Compound	Space group	Case	Theory	Remark	Result	expt.
orthorhombic AuRb₂F	Cmcm, #63	-	HSE06	-	min. optical phonon freq. at Γ (imag. as negative) -68.12 cm^-1	-
In₂Te₅(I)	-	-	rVV10	-	min. optical phonon freq. at Γ (imag. as negative) 17.02 cm^-1	-
tetragonal GaHf₂Sb₃	P4̄m2, #115	-	PET-OMAD-S (machine-learned potential)	-	min. optical phonon freq. at Γ (imag. as negative) 72.49 cm^-1	-
In3Ga2P2Sb3	R3m	-	GGA-PBEsol	-	min. optical phonon freq. at Γ (imag. as negative) 26.89 cm^-1	-
B2 AlNi	-	+2.25% shear strain between [001] and [110]	HSEsol	-	min. optical phonon freq. at Γ (imag. as negative) 285.6 cm^-1	-
Sr6SiGeO2	Imm2	at 1.5 GPa	GGA-PBEsol	-	min. optical phonon freq. at Γ (imag. as negative) 13.72 cm^-1	-
orthorhombic LuO₃	Cmcm, #63	+2% biaxial strain in the (001) plane	r²SCAN	-	min. optical phonon freq. at Γ (imag. as negative) -258.6 cm^-1	-
VPd2Ni2	C2/m	-	r²SCAN	-	min. optical phonon freq. at Γ (imag. as negative) 155.0 cm^-1	-
tetragonal GeC	P4₂/mnm, #136	-	rev-vdW-DF2	-	min. optical phonon freq. at Γ (imag. as negative) 69.55 cm^-1	-
cubic H	Pa3̄, #205	at 4 GPa	rVV10	-	min. optical phonon freq. at Γ (imag. as negative) 150.1 cm^-1	-
tetragonal ordered Ba₂Mg₀.₅Zn₀.₅	P4/mmm, #123	-	r²SCAN	-	min. optical phonon freq. at Γ (imag. as negative) 23.59 cm^-1	-
tetragonal GeSi₂	I4₁/amd, #141	-	r²SCAN	-	min. optical phonon freq. at Γ (imag. as negative) 111.0 cm^-1; lattice thermal conductivity at 300 K, averaged over x, y and z 71.56 W m⁻¹ K⁻¹; basal-plane (⊥ c) lattice thermal conductivity at T = 300 K 80.84 W m⁻¹ K⁻¹; orientation-averaged phonon thermal conductivity at 300 K for isotopically pure material 83.98 W m⁻¹ K⁻¹	-
trigonal ordered HgS₀.₂₅Se₀.₇₅	P3m1, #156	-	GGA-PBEsol	-	min. optical phonon freq. at Γ (imag. as negative) 19.53 cm^-1; lattice thermal conductivity at 300 K, averaged over x, y and z 0.819 W m⁻¹ K⁻¹; basal-plane (⊥ c) lattice thermal conductivity at T = 300 K 0.806 W m⁻¹ K⁻¹; κL,c(300 K) 0.846 W m⁻¹ K⁻¹; orientation-averaged phonon thermal conductivity at 300 K for isotopically pure material 0.821 W m⁻¹ K⁻¹	-
rhombohedral AgLuSSe	R3̄m, #166	-1.5% biaxial strain in the (11-20) plane	GGA-PBEsol	-	min. optical phonon freq. at Γ (imag. as negative) 50.95 cm^-1; direction-averaged optical dielectric constant 9.254; static refractive index n(0) averaged over directions 3.042	-
trigonal Hf₂ZrSSe₅	P3m1, #156	-	rVV10	-	min. optical phonon freq. at Γ (imag. as negative) 18.19 cm^-1	-
low quartz (SiO₂)	-	-	GGA-PBEsol	-	min. optical phonon freq. at Γ (imag. as negative) 121.5 cm^-1; direction-averaged optical dielectric constant 2.481; static refractive index n(0) averaged over directions 1.575; double refraction (ne − no) 0.010	electronic permittivity 2.4 (α-quartz), refractive index 1.54 (quartz, rounded), size of the birefringence 0.009 (quartz (amethyst), single crystal)
rhombohedral Ga₃B₄Sb₇	R3m, #160	-	r²SCAN	metallic, and in good metals electrons carry most of the heat; the lattice part leaves out scattering by electrons, so may be too high	min. optical phonon freq. at Γ (imag. as negative) 33.35 cm^-1; lattice thermal conductivity at 300 K, averaged over x, y and z 27.66 W m⁻¹ K⁻¹; basal-plane (⊥ c) lattice thermal conductivity at T = 300 K 33.36 W m⁻¹ K⁻¹; κL,c(300 K) 16.25 W m⁻¹ K⁻¹; orientation-averaged phonon thermal conductivity at 300 K for isotopically pure material 28.95 W m⁻¹ K⁻¹	-
orthorhombic YLa₃As₄	Cmmm, #65	-	r²SCAN	-	min. optical phonon freq. at Γ (imag. as negative) 80.45 cm^-1	-
triclinic TiZnO₃	P1̄, #2	-	GGA-PBEsol	-	min. optical phonon freq. at Γ (imag. as negative) 89.67 cm^-1; direction-averaged optical dielectric constant 4.030; static refractive index n(0) averaged over directions 2.008	-
cubic GaPt₃	Pm3̄m, #221	on the lattice of Pt3Sn	r²SCAN	doubtful	min. optical phonon freq. at Γ (imag. as negative) 56.64 cm^-1	-
TbFCl2	C2/c	-	SevenNet-0 (machine-learned potential)	-	min. optical phonon freq. at Γ (imag. as negative) 73.85 cm^-1	-
AgCuIn	I4mm	-4.5% biaxial strain in the (100) plane, other dimensions held	PET-MAD-S 1.6 (machine-learned potential)	-	min. optical phonon freq. at Γ (imag. as negative) 138.3 cm^-1	-
dolomite MgCaC₂O₆	-	+1% uniaxial strain along [0001]	r²SCAN	-	min. optical phonon freq. at Γ (imag. as negative) 151.7 cm^-1; lattice thermal conductivity at 300 K, averaged over x, y and z 7.509 W m⁻¹ K⁻¹; basal-plane (⊥ c) lattice thermal conductivity at T = 300 K 7.962 W m⁻¹ K⁻¹; κL,c(300 K) 6.601 W m⁻¹ K⁻¹; orientation-averaged phonon thermal conductivity at 300 K for isotopically pure material 7.559 W m⁻¹ K⁻¹	MgCaC2O6 (R-3): thermal conductivity 5.1 W/(m K) (polycrystal, 308 K, measured on a machined disk); unstrained MgCaC2O6 (dolomite, R-3): thermal conductivity 4.7 W/(m K) (single crystal, in the basal plane, 298 K), thermal conductivity 4.3 W/(m K) (single crystal, along c, 298 K)
Y2H2SeS3	Pm	+0.75% uniaxial strain along [010]	HSE06+D3(BJ)	-	min. optical phonon freq. at Γ (imag. as negative) 55.70 cm^-1	-